Computed values

Crystal	Symmetry	System	Theory	Remark	Result	measured
W2N	P42/mnm	-	SevenNet-l3i5 (machine-learned potential)	-	average volume per atom 12.5 Å³/atom	-
SrAgSb	#187	-	PBEsol+D3(BJ)	-	average volume per atom 26.0 Å³/atom	SrAgSb (P63/mmc): volume 27.93 Å³/atom (diffraction)
Li4Ta3NbO12	#229	-	GGA-PBEsol	-	calculated energy band gap 2.17 eV	LiNb0.25Ta0.75O3 (alloy, R3c): band gap 4.18 eV (diffuse reflectance)
W2N3	P63/mmc	at 4.5 GPa	rVV10	-	average volume per atom 11.1 Å³/atom	-
CuScSeTe	R3m	-	B3PW91	-	calculated energy band gap 1.12 eV	-
Ag3Sn5	#47	-	optB88-vdW	doubtful: it includes the strain energy of another functional's geometry	ΔE_f 0.09 eV atom⁻¹	-
TaPd6Al	#123	under uniaxial strain of -1% in the [001] direction	r²SCAN	-	lattice parameter along the a axis 3.924 angstrom; lattice constant c 7.719 angstrom; calculated density 11.82 g/cm³; avg. NN distance r_NN 2.748 angstrom; minimum first-shell coordination distance d_min of Ta 2.745 angstrom; first-shell Ta bond distance (max.) 2.775 angstrom	-
Hf4GaS8	#216	-	AM05	-	near-Fermi-level density of states (DOS, window half-width ≈ 0.4 eV) 0.401 states/eV per atom	-